LiZr₂S₄ in Fd3̄m by a learned potential, quasi-harmonic to first order, on a structure that the potential relaxed and DFT didn't → coefficient of linear thermal expansion parallel to c at 300 K (machine learning force field) 7.7 ×10⁻⁶ K⁻¹
Sb₂As₂Se₅I₂ in P2 by hybrid DFT (HSE06) → calculated electronic band gap 1.4 eV
RbCuBr₂ in P4₂/m by r2SCAN+rVV10 → net magnetization 0.0 Bohr magnetons per atom
ordered Ta₀.₄Nb₀.₆ in Fmmm by DFT (r2SCAN) → volume per atom 18 Å3/atom
Li₂IrF in R3̄m by DFT (PBEsol) → intrinsic resistivity at 300 K 14 μΩ cm
NaTi₃N₄ in C2/m by DFT (r2SCAN) → net magnetization 0.0 Bohr magnetons per atom
NbSe₂Br₂ in C2/m by DFT (r2SCAN) → largest principal effective mass of holes 5.41 m_e, DOS effective mass md* for holes 3.41 m_e, energy separation to the next band at the valence band maximum 1.06 eV, minimum energy spacing between the highest and second-highest valence bands near the band edge 0.81 eV, in-plane electron mass anisotropy m*_max/m*_min 19.5, lightest in-plane electron effective mass 0.38 m_e
YPdSn in P6₃mc by DFT (r2SCAN) → ρ 7.78 g/cm3, E_coh 4.77 eV/atom, D(EF) 0.678 per eV per atom
antiperovskite Y₃SnC by DFT (PBEsol) → relative temperature coefficient of the electron-phonon resistivity, d(ln ρ)/dT, at 300 K 0.38 % per K, phonon-limited resistivity–density product at 300 K 161.3 μΩ cm g/cm³
Pd2AsSe3 in P21 by r2SCAN+rVV10 → calculated electronic band gap 0.0 eV
LiCaP in P6₃/mmc by r2SCAN+rVV10 → calculated electronic band gap 1.5 eV
In2Te3S2 in Cmc21 by r2SCAN+rVV10 → effective mass of electrons 0.49 m_e
PbBr₂ in Fm3̄m by r2SCAN+rVV10 → volume per atom 33 Å3/atom; vs lab value: PbBr2 (Pnma): volume 30.32 Å³/atom (diffraction)
CsBaRhH₆ in F4̄3m by DFT (r2SCAN) → ρ 4.29 g/cm3, energy relative to competing phases 7 meV/atom, E_coh 2.98 eV/atom
Hg₃Se₂Br₂ in Pmc2₁ by DFT (r2SCAN) → effective mass of electrons 0.09 m_e
ScRhH₄ in P4/mmm by DFT (r2SCAN) → volume per atom 8 Å3/atom